With PBEsol, we obtain for MoS2: monolayer MoS2 with 1 Mo and 2 S removed, structure 95bdba an energy from the start of -0.09 eV.

Calculations on CsMgI3 (space group P63/mmc) with r2SCAN+rVV10 yield a density of 4.46 g/cm³, an energy above competing phases of -17 meV/atom and a cohesive energy of 2.87 eV/atom.

With r2SCAN+U, we obtain for CaCrSi4O10 (space group P4/ncc) a formation energy of -3.04 eV/atom.

Calculations on ZnSe, doped with 10^18 cm⁻³ Li, grown at 1000 °C with anion share 1 with HSE (33% exact exchange) defect energies with mass action (remark: in holes, at the solubility limit) yield a log10 of the doping limit per cm³ of 18.57.

With r2SCAN+rVV10, we obtain for the (001) GaOBr surface (space group Pmmn, no. 59) a semilocal ionisation energy of 7.02 eV and a semilocal electron affinity of 3.91 eV.

With r2SCAN meta-GGA, we obtain for the (114) surface of HfNi2Si2 (space group I4/mmm) (no spin) a surface energy of 2.11 J/m2.

Calculations on the (110) Ba4ZnN3F surface (space group I4mm, no. 107) with DD-RSH-CAM, with the vacuum from r2SCAN+rVV10 yield an ionisation energy by DD-RSH-CAM of 2.58 eV and an electron affinity by DD-RSH-CAM of 1.43 eV.

With r2SCAN meta-GGA, we obtain for Sr2MgGe2O7 melilite a density of 4.27 g/cm³, an energy above competing phases of -10 meV/atom and a cohesive energy of 5.36 eV/atom.

Calculations on the (010) VOF3 surface (space group Cc, no. 9) with r2SCAN+rVV10 yield an ionization energy of 10.27 eV.

With r2SCAN+rVV10, we obtain for the (100) PtSbS surface (space group P2_13, no. 198) a surface energy of 0.58 J/m2.

Calculations on MgNiSi (space group Pnma) with DFT-LDA yield a volume of 13.6 Å³/atom.

With r2SCAN meta-GGA, we obtain for Nd3BiO4Cl4 (space group Pmm2, no. 25) a formation energy of -2.92 eV/atom.

With r2SCAN meta-GGA, we obtain for the (001) NaIr2P2 surface (space group I4/mmm, no. 139) a surface energy of 0.28 J/m2.

With r2SCAN+U+V, we obtain for CrOCl (space group Pmmn) (element: Cr) a mean U by linear response in r2SCAN of 5.50 eV and a mean V to the ligands by linear response in r2SCAN of 0.71 eV.

Calculations on BaSrSnO4 (space group I4mm, no. 107) with HSE06 hybrid DFT yield a calculated band gap of 4.53 eV.

Calculations on gamma-CuI (space group F-43m) with a fit to the RPA's screening (on r2SCAN's bands) yield an inverse range of the screening of 1.23 Å⁻¹.

Calculations on TlAsSe2 (space group P1, no. 1) with r2SCAN meta-GGA yield a volume of 29.9 Å³/atom. In the lab, TlAsSe2 (P21/c) shows a volume of 27.29 Å³/atom (293 K, diffraction).

With r2SCAN meta-GGA, we obtain for LaUSe2 (space group R-3m, no. 166) a mean surface energy of the equilibrium shape of 0.56 J/m², a share of the equilibrium shape on its main form of face of 100 %, a flatness of the equilibrium shape of 1, an elongation of the equilibrium shape of 1 and a formation energy of a 5 nm particle of -1.695 eV per atom.

With HSE (25% exact exchange in Si, 33% in Ge), we obtain for SiGe:Ga (40% Ge, N_Ga = 10^19.63 cm⁻³, T_growth = 900 °C) an acceptor level of 0.0347 eV.

Calculations on TlMo6Se8 (space group R-3, no. 148) with r2SCAN meta-GGA yield a net magnetic moment of 0.00 μB/atom.

Calculations on Pr3ZnPO4 (space group P-3m1, no. 164) with r2SCAN meta-GGA yield a formation energy of -2.80 eV/atom.

With r2SCAN+rVV10, we obtain for PaIn3 (space group Pm-3m) a largest atomic moment of 1.02 μB, a magnetisation of 0.00 T, a size of the spin polarisation at Fermi level of 0.0 % and a lead of parallel spins over the best other order of -11.7 meV per magnetic atom.

Calculations on La2O2Te (space group I4/mmm) with HSE06 hybrid DFT yield a calculated least direct gap of 3.06 eV.

With rev-vdW-DF2, we obtain for Tl2SrXeS2 (space group P3m1) a density of 5.50 g/cm³ and an energy above competing phases of 12 meV/atom.